First-principles data

Q: What does HSEsol give for the Ti4Mo (100) surface (I4/m) (10.7 Å film)?
A: The calculated bandgap is 0.00 eV.

Task: estimate the r2SCAN+SOC result for CsCuAs (C2/m).
Answer: N(E) within ~0.4 eV of EF 0.576 states/eV per atom

Task: estimate the r2SCAN+D3(BJ) result for zinc at the copper position (Zn_Cu) in TiCu2Ga (Fm-3m) (1 in 16).
Answer: N(E) within ~0.4 eV of EF 0.409 states/eV per atom

Task: estimate the hybrid DFT (HSE06) result for the Fr2ThI6 (10-10) surface (P-3m1) (14.5 Å film).
Answer: VBM depth below vacuum 6.26 eV

Task: estimate the HSEsol result for a sheet of SiTe (C2) (1 layer).
Answer: calculated bandgap 1.06 eV
Experiment gives bulk SiTe (amorphous) an optical gap of 1.24 eV (mobility edge to mobility edge transition, pump-probe reflectivity).

Task: estimate the DFT (r2SCAN) result for a (010)-oriented slab of dicopper tin trisulfide (about 11 Å thick (on the ordered crystal's own axes), with O for the outermost S).
Answer: electron work function 4.53 eV

Q: What does DFT (r2SCAN) give for a neutral sodium vacancy defect (v_Na) in Na2NiH4 (I4/mmm) (35-atom cell, from the pure elements)?
A: The defect formation enthalpy ΔHf is 0.99 eV.

Task: estimate the HSE03 result for the Ra2SrPtO6 (110) surface (Fm-3m) (6.1 Å film) (remark: doubtful: it includes the strain energy of another functional's geometry).
Answer: surface energy per unit area 0.74 J m-2

Q: What does DFT (r2SCAN) give for Sr2IrO4 (I4/mmm)?
A: The volume per atom is 14.0 Å3/atom.
Experiment gives Sr2IrO4 (I41/acd) a volume of 13.89 Å³/atom (diffraction).

Q: What does HSE12 give for the RhSn4 (100) surface (P4/nbm) (12.6 Å film)?
A: The N(E) within ~0.2 eV of EF is 0.362 states/eV per atom.

Q: What does DFT (r2SCAN) give for a neutral germanium vacancy defect (v_Ge) in Sr4GeS5 (I4) (40-atom cell) (remark: doubtful)?
A: The calculated largest Eg near the Fermi energy is 1.748 eV.

Task: estimate the MACE-MPA-0 (machine-learned potential) result for Co2Fe3Ni3 (P4mm).
Answer: volume per atom 11.4 Å3/atom

Q: What does HSE12 give for a (110)-oriented slab of Sc3RuAg2 (about 9 Å thick (on the ordered crystal's own axes))?
A: The N(E) within ~0.2 eV of EF is 0.547 states/eV per atom.

Task: estimate the DFT (PBEsol) result for Ti substituting for Cr (site 2 of 2) in Cu2Cr3TaS8 (P2/m) (1 in 6) (remark: not the ground state).
Answer: N(E) within ~0.4 eV of EF 0.322 states/eV per atom, spin polarisation near the Fermi level -11.64 %, net spin magnetic moment per cell 13.94 μB and largest local spin magnetic moment μ_spin 2.534 μB

Q: What does r2SCAN+SOC give for the Ti2Au2C (10-11) surface (R-3m) (7.9 Å film) (remark: doubtful)?
A: The N(E) within ~0.2 eV of EF is 0.632 states/eV per atom.

Q: What does HISS give for lanthanum orthovanadate (I41/a)?
A: The calculated lowest direct bandgap is 5.646 eV.

Q: What does DFT (r2SCAN) give for the Sc2SbTe (11-20) surface (P63/mmc) (4.1 Å film)?
A: The N(E) within ~0.2 eV of EF is 0.740 states/eV per atom.

Task: estimate the hybrid DFT (HSE06) result for P substituting for N in VTi3C3N (R3m) (1 in 4).
Answer: N(E) within ~0.4 eV of EF 0.227 states/eV per atom

Q: What does DFT (LDA) give for the Ni3Al2 (100) surface (Fdd2) (6.3 Å film)?
A: The N(E) within ~0.2 eV of EF is 0.667 states/eV per atom.

Task: estimate the EAM (force field) result for MoCo3Al2 (P4/mmm) (remark: doubtful: it relaxed to a cell whose proportions differ from the given one's by over 8%).
Answer: G_Hill 35.45 GPa, VRH Young's modulus 96.40 GPa, single-crystal elastic constant C11 181.3 GPa, single-crystal elastic constant C12 69.79 GPa, single-crystal elastic constant C13 109.5 GPa and single-crystal elastic constant C33 112.2 GPa

Q: What does optB88-vdW give for the (11-20) surface of Lu2Te3 (R-3) (14.6 Å film) (remark: doubtful: it includes the strain energy of another functional's geometry)?
A: The surface energy per unit area is 0.69 J m-2.

Q: What does hybrid DFT (HSE06) give for scandium at the niobium position (Sc_Nb) (site 4 of 4) in Nb15Rh (Pm-3m) (1 in 30) (remark: doubtful: it includes the strain energy of another functional's geometry)?
A: The substitution energy is 0.71 eV.

Task: estimate the DFT (PBEsol) result for a neutral Pd-on-Ga antisite in Pd3Cu3Ga2 (Pmmm) (32-atom cell, from the pure elements).
Answer: defect formation enthalpy ΔHf 0.81 eV

Task: estimate the DFT (LDA) result for a neutral germanium-on-sulfur antisite defect (Ge_S) (site 3 of 3) in a sheet of InGeS3 (30-atom cell, from the pure elements) (remark: doubtful: it includes the strain energy of another functional's geometry).
Answer: defect formation enthalpy ΔHf 2.21 eV